* Cu2BaS2 (No. 139): r2SCAN+rVV10 with independent particles and HSE06's gap IPA optical dielectric constant 7.69, polarization anisotropy of the absorption onset 0.43 eV, maximum theoretical power conversion efficiency (PCE) of a solar absorber layer 500 nm thick 32.6 %, absorption coefficient at 589 nm 4.14 per μm
* BaPb3Cl8 (Pm-3m): r2SCAN+rVV10 formation energy from the elements -1.82 eV per atom
* ZnPtSi (No. 62): r2SCAN volumetric mass density 9.83 g cm⁻³, ΔE vs. competing phases 18 meV atom⁻¹, crystal binding energy relative to isolated atoms 4.45 eV per atom, Fermi-level density of states 0.39 per eV per atom
* Rh3PrB2 (No. 191): the Hubbard-I limit (on PBEsol, with multiplets scaled to measurement) valence of the f ion in the Hubbard-I limit 3, valence-band-to-f charge-transfer energy in the Hubbard-I approximation 2.8 eV
* Cd3I4Cl2 (No. 59): r2SCAN+rVV10 net magnetization 0.00 μB/atom
* MgLi9B9 (No. 187): r2SCAN net magnetization 0.00 μB/atom
* TcRu2Si2 (I4mm): r2SCAN mean atomic volume 12.7 Å³/atom
* spinel CdY2S4 (No. 227): HSE06 calculated band-gap energy 2.10 eV